formula	symmetry	system	method	result	measured
Zr₄Ta₂N₃	P4mm, #99	-	a learned potential, which relaxed it where DFT didn't	MLIP-relaxed volume 14.51 Å³/atom; ΔEf (MLIP-only relaxation) -1.242 eV per atom; energy relative to competing phases after MLIP-only relaxation 60 meV per atom	-
silver plumbite	C2/c, #15	-	DFT (PBE)	average volume per atom 18.7 Å³/atom	volume 17.30 Å³/atom (diffraction)
TlLuOS	P6₃mc, #186	-	r2SCAN+rVV10	net spin moment 0.00 μ_B/atom	-
AcTh₂Pt₃Sn₃	P6₃/mcm, #193	-	r2SCAN meta-GGA	E_form -0.99 eV per atom	-
caesium dithionate	P6₃mc, #186	-	DFT (PBE)	E_form -1.65 eV per atom	-
LaMg₂RuO₆	P2₁, #4	-	r2SCAN meta-GGA	calculated direct gap Eg^dir 1.31 eV	-
Hf₉Se	P-6m2, #187	compare: mixture	PBEsol against the same mixture	PBEsol decomposition energy ΔE_decomp (compound minus competing-phase mixture) 38 meV per atom	-
PbThF₆	Pc, #7	-	r2SCAN+rVV10	ΔE_rxn for hydrolytic decomposition yielding HF 1.13 eV per H₂O	-
double perovskite Ba₂CaMoO₆	-	-	r2SCANh	net spin moment 0.00 μ_B/atom	-
Pa₃Pt₂CuP₃	P-6m2, #187	-	r2SCAN meta-GGA	E_form -1.08 eV per atom	-
BaAg₂SiS₄	I222, #23	-	HSE06 hybrid DFT	calculated direct gap Eg^dir 2.25 eV	BaAg2SiS4 (I-42m): smallest direct gap 2.7 eV (powder, diffuse reflectance)
Ni₂CoF₆	P312, #149	-	DFT (PBE)	net spin moment 0.33 μ_B/atom	-
Cs₄Sb₂S₅	C2, #5	-	r2SCAN meta-GGA	E_form -1.06 eV per atom	-
YAuIn	F-43m, #216	-	r2SCAN meta-GGA	modulus of rigidity 11 GPa; Young's modulus E 30 GPa	-
Mn₃SiC	Cmcm, #63	-	r2SCAN meta-GGA	maximum local magnetic moment 2.42 μ_B; saturation magnetisation μ_0M_s 1.58 T; magnitude of the spin polarization at the Fermi level 37 %; energy of the lowest non-ferromagnetic order relative to the ferromagnetic state 57 meV per magnetic atom	-
dipotassium trisulfide	Cmc2₁, #36	-	HSEsol	average volume per atom 26.4 Å³/atom	volume 27.08 Å³/atom (diffraction)